crystal  symmetry  system  theory  remark  result  experiment
AlInCO  #156  -1.2% biaxial strain in the (0001) plane  WC  doubtful: the average over energy may be far from the value at the Fermi level itself, and can even change the other way  electronic density of states near the Fermi level (within about 0.2 eV) 0.142 states/eV per atom  -
ordered Hf0.75Zr0.25N  #65  -  WC  -  electronic density of states near the Fermi level (within about 0.2 eV) 0.315 states/eV per atom  -
SrPbTiSnSe6  F-43m  -  GGA-PBE  -  electronic density of states near the Fermi level (within about 0.2 eV) 0.513 states/eV per atom  -
HfNbTe4  -  sheet  MS2  -  electronic density of states near the Fermi level (within about 0.2 eV) 0.532 states/eV per atom  -
NiPtFe6  #123  -  r²SCAN  -  electronic density of states near the Fermi level (within about 0.2 eV) 0.578 states/eV per atom; DOS spin polarization near E_F -57.28 %; largest local spin magnetic moment μ_spin 3.126 Bohr magnetons  -
indium antimonide  #71  -1.5% biaxial strain in the (100) plane, other dimensions held  GGA-PBE  -  electronic density of states near the Fermi level (within about 0.2 eV) 0.411 states/eV per atom; mean Fermi speed 12.00 10⁵ m/s; strain-induced change in total energy 4.879 meV atom⁻¹; mean in-plane stress σ_∥ (positive = tensile) -1.828 GPa  -
FePt  R-3m  -  vdW-DF-C09  -  electronic density of states near the Fermi level (within about 0.2 eV) 0.795 states/eV per atom; mean Fermi speed 4.288 10⁵ m/s; DOS spin polarization near E_F -52.18 %; largest local spin magnetic moment μ_spin 2.878 Bohr magnetons  FePt (P4/mmm): ordered moment 2.8 μB (for Fe)
Ru5Pt3  P-6m2  +1.6% biaxial strain in the (0001) plane  PBEsol+SOC  -  electronic density of states near the Fermi level (within about 0.2 eV) 1.144 states/eV per atom  -
Co3Fe5  #229  -  GGA-PBE  -  electronic density of states near the Fermi level (within about 0.2 eV) 0.396 states/eV per atom; DOS spin polarization near E_F -16.80 %; largest local spin magnetic moment μ_spin 2.734 Bohr magnetons  -
MoIrO5  #38  -1.6% biaxial strain in the (001) plane  LAK  -  electronic density of states near the Fermi level (within about 0.2 eV) 0.230 states/eV per atom  -
Ru2LaP2  #139  on the lattice of LaNi2P2  RPBE  -  electronic density of states near the Fermi level (within about 0.2 eV) 0.450 states/eV per atom  -
PtNi  #123  on the lattice of NiFe  RPBE  -  electronic density of states near the Fermi level (within about 0.2 eV) 1.470 states/eV per atom; mean Fermi speed 3.364 10⁵ m/s; DOS spin polarization near E_F -35.80 %; largest local spin magnetic moment μ_spin 0.570 Bohr magnetons  unstrained Ni0.5Pt0.5 (alloy, Fm-3m): ordered moment 0.28 μB (for Ni, magnetic diffuse neutron scattering)
bcc tungsten  -  -  GGA-PBE  -  electronic density of states near the Fermi level (within about 0.2 eV) 0.448 states/eV per atom; mean Fermi speed 8.012 10⁵ m/s; VRH shear modulus G 147.9 GPa; Hill Young's modulus E_H 382.0 GPa; elastic stiffness coefficient c11 512.4 GPa; elastic stiffness coefficient c12 201.5 GPa  shear modulus 150 GPa (soft), Young's modulus 410 GPa (wire), C11 501 GPa (bcc, single crystal, 298 K), C12 203 GPa (cubic, single crystal, 298 K)
Cs3Sr  Pm-3m  -  SCAN  -  electronic density of states near the Fermi level (within about 0.2 eV) 1.244 states/eV per atom; mean Fermi speed 3.353 10⁵ m/s  -
NiCoK2F6  #123  +1% biaxial strain in the (001) plane  GGA-PBEsol  doubtful: the cells may be in different spin or electronic states, so their differences needn't come from the stated change  electronic density of states near the Fermi level (within about 0.2 eV) 0.596 states/eV per atom; DOS spin polarization near E_F -99.73 %; largest local spin magnetic moment μ_spin 2.724 Bohr magnetons; strain-induced change in total energy -29.93 meV atom⁻¹; mean in-plane stress σ_∥ (positive = tensile) 0.324 GPa  -
indium monotelluride  #225  -  PBE+D3  -  electronic density of states near the Fermi level (within about 0.2 eV) 0.487 states/eV per atom; mean Fermi speed 9.496 10⁵ m/s; isotropically averaged Drude plasma energy 6.608 eV; direction-averaged resistivity scaling figure of merit (ρ_0λ) 11.97 10⁻¹⁶ Ω m²  -
Bi2Sb2P3I3  #8  -  optB86b-vdW  -  electronic density of states near the Fermi level (within about 0.2 eV) 0.331 states/eV per atom  -
NiPdCoFe  #47  -  GGA-PBEsol  -  electronic density of states near the Fermi level (within about 0.2 eV) 0.755 states/eV per atom; DOS spin polarization near E_F -62.11 %; largest local spin magnetic moment μ_spin 2.905 Bohr magnetons  -
CoBN2  #187  -  rev-vdW-DF2  doubtful: the k-mesh, or the interpolation on it, may be too coarse  electronic density of states near the Fermi level (within about 0.2 eV) 0.394 states/eV per atom; mean Fermi speed 5.494 10⁵ m/s  -
WTaTe4  #187  -  DFT-LDA  -  electronic density of states near the Fermi level (within about 0.2 eV) 0.555 states/eV per atom  -
Al2In2AsSb3  #44  at 0.5 GPa  GGA-PBEsol  -  electronic density of states near the Fermi level (within about 0.2 eV) 0.497 states/eV per atom  -
ReSSe  #187  -  vdW-DF  -  electronic density of states near the Fermi level (within about 0.2 eV) 0.847 states/eV per atom  -
AlPd3Ti2Cl2  #119  -  r²SCAN+rVV10  -  electronic density of states near the Fermi level (within about 0.2 eV) 0.509 states/eV per atom  -
PdCoFe2  #123  -0.5% biaxial strain in the (001) plane  GGA-PBEsol  -  electronic density of states near the Fermi level (within about 0.2 eV) 0.750 states/eV per atom; mean Fermi speed 3.338 10⁵ m/s; DOS spin polarization near E_F -59.71 %; largest local spin magnetic moment μ_spin 2.789 Bohr magnetons; strain-induced change in total energy 0.562 meV atom⁻¹; mean in-plane stress σ_∥ (positive = tensile) -1.048 GPa  -
face-centered cubic platinum  -  -  revPBE  -  electronic density of states near the Fermi level (within about 0.2 eV) 1.928 states/eV per atom; mean Fermi speed 3.996 10⁵ m/s  -
hafnium disilicide  #70  -  WC  -  electronic density of states near the Fermi level (within about 0.2 eV) 0.306 states/eV per atom  -
rock-salt hafnium nitride  -  -  LAK  -  electronic density of states near the Fermi level (within about 0.2 eV) 0.298 states/eV per atom  -
MnCoPt6  Pmm2  -  r²SCAN  -  electronic density of states near the Fermi level (within about 0.2 eV) 0.933 states/eV per atom; DOS spin polarization near E_F -16.30 %; largest local spin magnetic moment μ_spin 3.953 Bohr magnetons  -
TiSSe  #156  -  PBE+D3(BJ)  -  electronic density of states near the Fermi level (within about 0.2 eV) 0.249 states/eV per atom; mean Fermi speed 3.660 10⁵ m/s  -
AuPdSn2  P-3m1  -  WC  -  electronic density of states near the Fermi level (within about 0.2 eV) 0.362 states/eV per atom; mean Fermi speed 9.375 10⁵ m/s  -
CuNiTi  #107  +2% uniaxial strain along [110], other dimensions held  GGA-PBE  -  electronic density of states near the Fermi level (within about 0.2 eV) 0.462 states/eV per atom; mean Fermi speed 3.602 10⁵ m/s  -
SnCdSSe  Pm  +1.5% biaxial strain in the (001) plane  rev-vdW-DF2  -  electronic density of states near the Fermi level (within about 0.2 eV) 0.064 states/eV per atom; strain-induced change in total energy 1.365 meV atom⁻¹; mean in-plane stress σ_∥ (positive = tensile) 0.662 GPa  -